Computed values

PbSrSe2 [#123]; WC; calculated VBM–CBM gap: 0.87 eV
BiMgCsBr6 [#149]; HSE06+BSE; Eb^exc of the direct-exciton ground state: 1.116 eV; lowest optically allowed excitonic transition energy: 3.382 eV; refractive index at 589 nm including excitonic effects: 2.121
Sn2NbTa2 [#127]; DFT (PBEsol); density: 11.89 g/cm³; average distance from each atom to its closest neighbor: 2.769 Å; lattice parameter a: 7.297 Å; length of lattice vector c: 3.631 Å; avg. NN distance at the Sn site (9 neighbors): 2.827 Å
Cs2Ag2SeTe [P4mm]; SevenNet-0 (machine-learned potential); modulus of rigidity (Hill average): 9.53 GPa; VRH-averaged elastic modulus E: 24.93 GPa; c11: 46.51 GPa; c12: 16.45 GPa; c13: 15.67 GPa; c33: 21.57 GPa
GaPtZr [#194], [11-20] axis strained uniaxially by +1.5%; rev-vdW-DF2 (remark: without LO-TO splitting); highest optical phonon frequency at Γ: 256 cm⁻¹
VRbCl6 [#216], fixed KVCl6 cell; HSE12; calculated minimum direct energy gap: 2.404 eV
AlSc3O [#221]; MACE-MPA-0 (machine-learned potential); vL (polycrystal): 7.095 km s⁻¹; transverse wave speed cT in a polycrystalline solid: 4.269 km s⁻¹; Debye temperature from elastic constants: 546.8 K
AgFeSr2O6 [#148]; CHGNet 0.3.0 (machine-learned potential); softest optical mode frequency at q = 0 (negative if unstable): 63.74 cm⁻¹
monoclinic silver carbonate, biaxial ε∥ = +1.5%, (010) plane; DFT (PBEsol); softest optical mode frequency at q = 0 (negative if unstable): 14.14 cm⁻¹
HgYCsBr6 [#149]; DFT (PBEsol) (remark: doubtful); hole effective mass mh* harmonically averaged over directions: 3.230 m₀
Al2GaN3 [#156], uniaxially strained by -3% along [0001], zero transverse strain; HSE06 hybrid DFT; calculated VBM–CBM gap: 4.37 eV [observed: Al2GaN3 (alloy, P63mc): band gap = 4.87 eV (film, optical transmittance and reflectance)]
Sr2Ba2P2O [#139]; MACE-MPA-0 (machine-learned potential); c44: 21.76 GPa; VRH Poisson's ratio: 0.247; vL (polycrystal): 4.492 km s⁻¹; transverse wave speed cT in a polycrystalline solid: 2.603 km s⁻¹; Debye temperature from elastic constants: 280.8 K